At the DFT (PBE) level, ordered Si0.75Sn0.25 (P-4m2, No. 115) (+1.6% biaxial strain in the (001) plane) shows a wavenumber of the lowest-lying optical phonon at the Brillouin zone centre (negative if imaginary) of 100.7 1/cm.
According to DFT (PBEsol), PtLiF6 (R-3, No. 148) has a cell volume per atom of 12.2 A^3/atom.
At the rev-vdW-DF2 level, GeZnSSe (P-6m2, No. 187) shows a cell volume per atom of 26.9 A^3/atom.
At the HSEsol level, PbSiSb2 (R3m, No. 160) shows a calculated electronic band gap of 0.00 eV.
At the PBE+D3(BJ) level, GeS2 (P42/nmc) (-4.5% biaxial strain in the (001) plane, other dimensions held) shows a calculated electronic band gap of 1.40 eV. Measurements on unstrained GeS2 (amorphous) find an optical gap of 3.07 eV (298 K, Tauc gap).
According to r2SCAN+D3(BJ)-ATM, CuAlTi2O6 (R3) (remark: doubtful) has a harmonic average of the effective mass of holes over crystal directions of 5.178 m0.
According to MACE-MPA-0 (machine-learned potential), PtRh5B6 (R32, No. 155) (remark: without LO-TO splitting) has a highest Γ-point phonon frequency of 500 1/cm.
At the PBE+D3(BJ) level, VLaTe4 (P2/m, No. 10) shows a net spin moment of 0.24 Bohr magnetons per atom.
At the DFT (PBEsol) level, In2Ga3AlSb6 (P3m1) (remark: doubtful: it includes the strain energy of another functional's geometry) shows a ΔEf of -0.09 eV atom⁻¹.
According to r2SCAN+rVV10, MnLaPS (P4/nmm, No. 129) (at 4 GPa) has an electronic DOS in a window of about ±0.2 eV centered on the Fermi energy of 0.299 states/eV per atom, a spin polarization P close to the Fermi level of 5.95 % and a maximum spin magnetic moment on a single atom of 1.919 μB.
According to DFT (PBEsol), β-quartz GeO2 (P6222) has a crystallographic density Dx of 3.520 g/cm3, an avg. NN distance rNN of 1.738 Å, a lattice parameter along the a axis of 5.383 Å, a lattice parameter c of 5.902 Å and a mean distance between the germanium site and the 4 closest atoms of 1.738 Å. Experimentally, GeO2 (amorphous) has a density of 3.638 g/cm³.
According to DFT (r2SCAN), K2SnBr6 (P21/c) (-1.5% biaxial strain in the (001) plane) has a calculated electronic band gap of 2.20 eV.
According to DFT (PBE), MgGePBi (R3m) (at 4 GPa) (remark: doubtful) has an electronic DOS in a window of about ±0.2 eV centered on the Fermi energy of 0.326 states/eV per atom.
At the DFT (PBE) level, Cu2AuAsSe3S (Cm, No. 8) (-3% uniaxial strain along [001]) shows a cell volume per atom of 22.5 A^3/atom.
According to PET-OMat-S (machine-learned potential), In3PAs2 (Imm2, No. 44) has an arithmetic mean of the Voigt and Reuss shear moduli of 27.67 GPa, a Young's modulus (Voigt–Reuss–Hill average) of 70.30 GPa, a Poisson's ratio νH in the Hill approximation of 0.270, an empirically estimated Vickers hardness of 4.179 GPa, an aggregate compressional wave velocity VP of 4.154 km s⁻¹ and a transverse acoustic velocity vT in polycrystalline form of 2.331 km s⁻¹.
At the DFT (LDA) level, CoKF3 (P4/mmm, No. 123) shows a net spin moment of 0.00 Bohr magnetons per atom.
According to DFT (PBE), transjordanite (Ni2P) (-3.6% uniaxial strain along [0001]) (remark: doubtful) has a strain energy of 5.107 meV per atom.
At the DFT (PBEsol) level, Co2SrP2 (I4/mmm, No. 139) (+1.6% uniaxial strain along [001]) shows a lattice parameter along the a axis of 3.698 Å, a lattice parameter c of 11.63 Å, a crystallographic density Dx of 5.584 g/cm3, an avg. NN distance rNN of 2.378 Å, a min. Co–1NN distance of 2.188 Å and a maximum distance from Co to its first-shell neighbors of 2.188 Å. Measurements on unstrained Co2SrP2 (uncollapsed tetragonal ThCr2Si2-type, I4/mmm) find a = 3.794, c = 11.612 Å (300 K, single crystal XRD).
According to PBE+D3(BJ), Zn3SeTe2 (P3m1, No. 156) has a cell volume per atom of 26.3 A^3/atom.
At the PET-OMat-S (machine-learned potential) level, MnS (R-3m, No. 166) (-1.5% biaxial strain in the (0001) plane) shows a cell volume per atom of 15.1 A^3/atom. As measured, unstrained MnS (F-43m) has a volume of 21.95 Å³/atom (diffraction).
At the PET-OMat-S (machine-learned potential) level, Al6Co2RhRu3 (Cmmm, No. 65) (+1.6% biaxial strain in the (001) plane) shows a cell volume per atom of 13.2 A^3/atom.
At the DFT (PBE) level, RuHfPb2O6 (I4/m, No. 87) (+2.4% biaxial strain in the (110) plane) shows an electronic DOS in a window of about ±0.2 eV centered on the Fermi energy of 0.291 states/eV per atom, a spin polarization P close to the Fermi level of -97.50 % and a maximum spin magnetic moment on a single atom of 1.032 μB.
According to MACE-MPA-0 (machine-learned potential), AuTe2I (Pmma, No. 51) (+3% biaxial strain in the (010) plane) has a cell volume per atom of 35.5 A^3/atom. Experimentally, unstrained AuTe2I (Pmma) has a volume of 30.24 Å³/atom (diffraction).
At the SevenNet-l3i5 (machine-learned potential) level, Zn2SrGe2 (I4/mmm, No. 139) shows a cell volume per atom of 21.1 A^3/atom.
According to DFT (LDA), Ti2NbTaSi8 (Pmm2) (remark: doubtful: it includes the strain energy of another functional's geometry) has a ΔEf of -0.53 eV atom⁻¹.
According to DFT (PBE), ordered Hf0.5Ti0.5O (P321, No. 150) has a calculated electronic band gap of 0.00 eV.
According to DFT (PBEsol), an ultrathin sheet of ordered AlTe0.5Se0.5 (-1% biaxial strain in its plane) has an avg. NN distance rNN of 2.509 Å, a separation of the outermost nuclei along the surface normal of 5.318 Å, a min. Al–1NN distance of 2.435 Å and a maximum distance from Al to its first-shell neighbors of 2.672 Å.
At the DFT (LDA) level, Ge (I4/mmm) shows a B0 of 67 GPa. Experiment gives Ge (diamond cubic, Fd-3m) a bulk modulus of 77 GPa.
According to PBE+D3(BJ), ordered Mg0.5Cd0.5S (R-3m, No. 166) (at 12 GPa) has a calculated electronic band gap of 1.55 eV.
According to SevenNet-0 (machine-learned potential), RuNbO4 (P21/c) has a wavenumber of the lowest-lying optical phonon at the Brillouin zone centre (negative if imaginary) of -89.94 1/cm.
At the hybrid DFT (HSE06) level, ordered Si0.5Ge0.5 (Pmma, No. 51) shows a calculated direct band gap of 1.230 eV.
At the DFT (PBEsol) level, TiV3O8 (Cm) (-1.2% biaxial strain in the (001) plane) shows an electronic DOS in a window of about ±0.4 eV centered on the Fermi energy of 0.419 states/eV per atom, a spin polarization P close to the Fermi level of 83.95 %, a maximum spin magnetic moment on a single atom of 1.047 μB, a strain energy of 3.760 meV per atom and a ⟨σ∥⟩ (tension positive) of -4.153 GPa.